crystal & symmetry & system & functional & remark & result & observed \\
\hline
Ba3Si4 & P42/mnm & - & r2SCAN & - & atomic volume 31.3 Å³ per atom & - \\
Rb4GaVF12 & P-3m1 & - & PBEsol & - & formation energy per atom -2.83 eV atom⁻¹ & - \\
RuCuAl & F-43m & - & PET-OMat-S (machine-learned potential) & - & atomic volume 15.2 Å³ per atom & - \\
M'-type yttrium tantalate & - & input structure in space group P2/c & PBE & doubtful: it includes the strain energy of another functional's geometry & formation energy per atom -3.34 eV atom⁻¹ & formation enthalpy = -2067 kJ/mol (M' monoclinic, powder, 298 K, oxide melt solution calorimetry with literature oxide enthalpies) \\
In3Na5O4 & C2/m & - & PBE & - & average distance from the Na site to its 2 nearest neighbors 2.290 angstrom & - \\
NiO & - & sheet, on the lattice of SnO & WC & doubtful: the cell isn't fully relaxed & total magnetic moment per atom 0.66 μB/atom & - \\
NbVO5 & Cm & +3% biaxial (001) strain at constant perpendicular cell length & PBEsol & doubtful & average electron effective mass 3.32 mₑ & - \\
NbTaSeTe3 & P3m1 & - & vdW-DF2 & - & calculated band gap E_g 0.00 eV & - \\
B2 rhodium aluminide & - & - & PBEsol & - & D_calc 8.207 g/cm³; mean nearest-neighbour distance 2.575 angstrom; unit-cell edge length a 2.973 angstrom; average distance from the Al site to its 8 nearest neighbors 2.575 angstrom & density = 8.1 g/cm³ (X-ray), a = 2.99 Å (CsCl type) \\
manganese chromite (MnCr2O4) & I41/amd & - & PBE+U & - & formation energy per atom -2.33 eV atom⁻¹ & - \\
FeGa3 & P42/mnm & on the lattice of IrGa3 & LDA & - & calculated band gap E_g 0.47 eV & - \\
Ge5S4Se6 & P-3m1 & - & PET-OMat-S (machine-learned potential) & doubtful: it includes the strain energy of another functional's geometry & formation energy per atom -0.13 eV atom⁻¹ & - \\